{"compound": "MnP (manganese phosphide)", "space_group": "Pnma, no. 62", "system": "(001) facet, 5.8 Å thick film", "method": "LDA", "net moment [μB/atom]": 1.0}
{"compound": "SnSi3", "space_group": "P3m1", "system": "(11-20) surface, 6.1 Å film, hydrogen-capped", "method": "SevenNet-0 (machine-learned potential)", "surface energy relative to the bulk and H2 molecules [J/m²]": 0.045}
{"compound": "ordered Zn0.5Hg0.5Te", "space_group": "R3m, no. 160", "system": "(11-20) facet, 4.5 Å thick film", "method": "SevenNet-l3i5 (machine-learned potential)", "surface energy [J/m2]": 0.1}
{"compound": "HfSiSe (hafnium silicon selenide)", "space_group": "P4/nmm, no. 129", "system": "(100) facet, 7.1 Å thick film", "method": "revPBE", "ionization energy [eV]": 5.0}
{"compound": "ordered Sn0.25Ge0.5Si0.25O2", "space_group": "Cmm2, no. 35", "system": "gallium-on-germanium substitution (Ga_Ge) (site 2 of 2), 25% Ga doping", "method": "PBEsol", "lattice constant a [Å]": 6.279, "lattice constant b [Å]": 6.348, "lattice constant c [Å]": 5.884, "mean distance from the doped site to its 6 nearest neighbours [Å]": 1.977, "change in volume per atom [%]": 1.083}
{"compound": "AuAg", "space_group": "R-3m, no. 166", "method": "PBEsol", "volume [Å³/atom]": 17}
{"compound": "LaPd2As2", "space_group": "Fmmm, no. 69", "method": "PBE", "density of states within about 0.4 eV of the Fermi level [states/eV per atom]": 0.345}
{"compound": "2H-tin disulfide", "space_group": "P-3m1, no. 164", "system": "ultrathin sheet, 2 monolayers", "method": "PBE+D3(BJ)", "ionization energy [eV]": 6.7, "experiment": "SnS2 (P-3m1): ionisation energy 6.54 eV"}
{"compound": "rock-salt zinc oxide", "system": "(110) facet, 6.0 Å thick film", "method": "PET-MAD-S 1.6 (machine-learned potential)", "surface energy [J/m2]": 1.7}
{"compound": "In2PAs", "space_group": "R3m", "system": "(11-20) surface, 8.5 Å film", "method": "r2SCAN+D4", "electron affinity [eV]": 3.9}
{"compound": "NaCl-type gallium nitride", "method": "LDA", "volume [Å³/atom]": 9, "experiment": "GaN (P63mc): volume 11.52 Å³/atom (diffraction)"}
{"compound": "ordered MoGe0.5Si1.5", "space_group": "Amm2, no. 38", "method": "PET-MAD-S 1.6 (machine-learned potential)", "energy of formation [eV/atom]": -0.4}
{"compound": "silicon-I", "method": "LDA", "shear modulus (Hill average) [GPa]": 61.54, "Young's modulus (Hill average) [GPa]": 151.3, "elastic constant C11 [GPa]": 155.0, "elastic constant C12 [GPa]": 62.08, "elastic constant C44 [GPa]": 74.27, "Poisson's ratio (Hill average)": 0.229, "experiment": "shear modulus 64 GPa (300 K), Young's modulus 160 GPa (diamond), C11 165.6 GPa (cubic, single crystal), C12 63.9 GPa (cubic, single crystal, 298 K), C44 79.6 GPa (single crystal, 298 K, adiabatic), Poisson's ratio 0.28 (298 K)"}
{"compound": "AuCu4Al5", "space_group": "Cm, no. 8", "method": "r²SCAN", "density of states within about 0.2 eV of the Fermi level [states/eV per atom]": 0.208}
{"compound": "Ni (nickel)", "space_group": "Fm-3m, no. 225", "system": "(001) facet, 8.8 Å thick film", "method": "PBE", "mean distance to the nearest neighbour [Å]": 2.451, "distance between the film's outermost nuclei [Å]": 6.936, "shortest distance between two atoms [Å]": 2.442}
{"compound": "α-zirconium", "system": "(0001) facet, 7.7 Å thick film", "method": "PBE", "work function [eV]": 4.2, "experiment": "Zr (P63/mmc): work function 4.1 eV (thermionic emission)"}
{"compound": "theta-TaN", "space_group": "P-6m2", "system": "(11-20) surface, 7.4 Å film", "method": "PBE", "work function [eV]": 4.4, "experiment": "TaN (phase not stated): work function 4.3 eV (film, approximate, gate metal)"}
{"compound": "Cu4SeSO10", "space_group": "Cm, no. 8", "method": "LDA", "density of states within about 0.4 eV of the Fermi level [states/eV per atom]": 0.451, "spin polarisation near the Fermi level [%]": -5.59, "largest spin moment on one atom [μB]": 0.214}
{"compound": "Te (tellurium)", "system": "thin (100)-oriented layer, approximately 11 Å thick", "method": "r2SCAN+D3(BJ)+SOC", "remark": "doubtful", "density of states within about 0.2 eV of the Fermi level [states/eV per atom]": 0.500}
{"compound": "ordered MgSn0.5Ge0.5O3", "space_group": "R3, no. 146", "system": "gallium-on-germanium substitution (Ga_Ge), 1/4 substitution", "method": "PBEsol", "substitution energy [eV]": 2.0}
{"compound": "zinc-blende CuCl", "space_group": "F-43m", "system": "(110) surface, 11.2 Å film", "method": "PBE", "remark": "doubtful: it includes the strain energy of another functional's geometry", "surface energy [J/m2]": -0.2}
{"compound": "FeCo2Ni", "space_group": "I-4m2, no. 119", "method": "EAM (force field)", "remark": "without LO-TO splitting", "top optical phonon [cm-1]": 312}
{"compound": "InGa2As2Sb", "space_group": "P3m1, no. 156", "method": "PBEsol", "elastic constant C44 [GPa]": 28.36}
{"compound": "TiSnS2Se2", "space_group": "Pm", "system": "sheet, 1 layer", "method": "LDA", "density of states within about 0.2 eV of the Fermi level [states/eV per atom]": 0.184}
{"compound": "NbMo2", "space_group": "P-3m1, no. 164", "system": "(10-10) facet, 7.9 Å thick film", "method": "PET-MAD-S 1.6 (machine-learned potential)", "remark": "doubtful: the cells may differ in a second way, such as a distortion that only some of them made, so their differences needn't come from the stated change", "surface energy [J/m2]": 2.4}
{"compound": "WMoCuAl5", "space_group": "P4/mmm, no. 123", "system": "silicon-on-aluminum substitution (Si_Al) (next to 8 Al and 4 W), 1/20 substitution", "method": "PBEsol", "density of states within about 0.4 eV of the Fermi level [states/eV per atom]": 0.224}
{"compound": "ordered Mo0.5W0.5SSe", "space_group": "P3m1, no. 156", "system": "tellurium-on-selenium substitution (Te_Se) (next to 3 Mo), 1/8 substitution", "method": "HSE06@PBE", "computed widest gap near the Fermi level [eV]": 1.021, "computed gap between filled and empty levels [eV]": 1.021, "experiment": "Mo0.5W0.5SSe (alloy, P63/mmc): optical gap 1.74 eV (nanostructure, UV-Vis absorbance)"}
{"compound": "SrAgAu4", "space_group": "Cmmm, no. 65", "method": "PBEsol", "energy of formation [eV/atom]": -0.4}
{"compound": "In6Se3Te2S", "space_group": "Cm", "system": "sheet, 1 layer", "method": "revPBE+D3(BJ)", "remark": "doubtful", "ionization energy [eV]": 5.7}
{"compound": "β-manganese monoboride", "system": "(001) facet, 4.1 Å thick film", "method": "PBEsol", "remark": "doubtful", "surface energy [J/m2]": 3.5}
{"compound": "TiSnS4", "space_group": "Imma, no. 74", "system": "gallium-on-tin substitution (Ga_Sn), 1/6 substitution", "method": "PBE", "remark": "doubtful: it includes the strain energy of another functional's geometry", "substitution energy [eV]": -0.1}
{"compound": "In6Ga6As2PSb9", "space_group": "P1, no. 1", "method": "LDA", "computed band gap [eV]": 0.0}